Simulation summary

Q: What does HSE06 hybrid DFT give for tetragonal Al2 N1 P1 [P4̄m2]?
A: The single-crystal elastic constant C13 is 104.9 GPa, the single-crystal elastic constant C33 is 154.4 GPa, the single-crystal elastic constant C44 is 82.66 GPa, the Poisson's ratio (Voigt–Reuss–Hill average) is 0.278, the theoretical Vickers hardness (Hv, empirical model) is 10.54 GPa and the polycrystalline longitudinal sound velocity is 8.984 km s⁻¹.

Q: What does DFT-LDA give for tetragonal Lu2 Mg1 Zn1 [P4/mmm]?
A: The density of states within about 0.2 eV of the Fermi energy is 0.967 states/eV per atom and the average electron speed at the Fermi level is 2.549 10⁵ m/s.

Task: estimate the r2SCAN meta-GGA result for rhombohedral Ge1 Si2 Sn2 [R3̄m] (+1.6% biaxial strain in the (0001) plane).
Answer: lattice parameter a 4.249 angstrom, c 51.58 angstrom, ρ 4.525 g/cm^3, average nearest-neighbor distance ⟨dNN⟩ 2.513 angstrom, minimum first-shell coordination distance d_min of Sn 2.595 angstrom and maximum distance from Sn to its first-shell neighbors 2.833 angstrom

Q: What does optB86b-vdW give for Co3PtGeSi3 [R3] (remark: doubtful: it includes the strain energy of another functional's geometry)?
A: The ΔEf is -0.41 eV per atom.

Q: What does AM05 give for tetragonal Ba1 Se3 Ti1 [P4mm]?
A: The mean atomic volume is 25.2 Å3/atom.

Task: estimate the LDA+SOC result for cubic Hf1 Rh1 [Pm3̄m].
Answer: calculated bandgap energy 0.00 eV
In experiments on Hf1 Rh1 (phase not stated), the band gap is 0 eV (a metal, no gap).

Task: estimate the DFT (PBEsol) result for Ba4Tl3InBi4 [Cm] (remark: without LO-TO splitting).
Answer: highest optical phonon frequency at Γ 112 cm-1

Task: estimate the r2SCAN meta-GGA result for orthorhombic Ca1 O8 Te1 Zr2 [Cmmm] (+1.5% biaxial strain in the (001) plane).
Answer: calculated direct band gap 3.041 eV

Task: estimate the DFT (PBEsol) result for orthorhombic LaInO3 [Pnma].
Answer: mean atomic volume 13.9 Å3/atom
Experimentally, it has a volume of 13.97 Å³/atom (295 K, diffraction).

Q: What does MACE-MPA-0 (machine-learned potential) give for tetragonal Ag1 Ge2 Zr1 [P4/nmm]?
A: The G_VRH is 68.63 GPa, the isotropic Young's modulus in the Voigt–Reuss–Hill (VRH) scheme is 174.0 GPa, the single-crystal elastic constant C11 is 202.3 GPa, the single-crystal elastic constant C12 is 110.9 GPa, the single-crystal elastic constant C13 is 84.77 GPa and the single-crystal elastic constant C33 is 167.9 GPa.

Q: What does DFT (PBEsol) give for tetragonal As2 Cd1 Pb1 [P4̄m2] (on the lattice of CdSnAs2)?
A: The density of states within about 0.2 eV of the Fermi energy is 0.132 states/eV per atom.

Q: What does HSE06 hybrid DFT give for tetragonal Be1 P4 Si2 Zn1 [I4̄]?
A: The calculated direct band gap is 1.993 eV and the hole effective mass (harmonic mean over directions) is 0.309 m₀.

Q: What does SevenNet-0 (machine-learned potential) give for rhombohedral Al1 In2 La1 O6 [R3̄]?
A: The ΔEf is -2.35 eV per atom.

Task: estimate the r2SCAN+D3(BJ) result for rhombohedral S1 Se1 W1 [R3m] (+0.5% biaxial strain in the (0001) plane).
Answer: lowest zone-center optical phonon frequency (negative if imaginary) 204.8 cm-1

Q: What does PET-OMAD-S (machine-learned potential) give for ZnSiO₃ ilmenite?
A: The mean atomic volume is 9.0 Å3/atom.
In the lab, ZnSiO3 (C2/c) shows a volume of 11.05 Å³/atom (diffraction).

Q: What does MACE-MPA-0 (machine-learned potential) give for MgAg2GeSSe3 [Cm]?
A: The ΔEf is -0.47 eV per atom.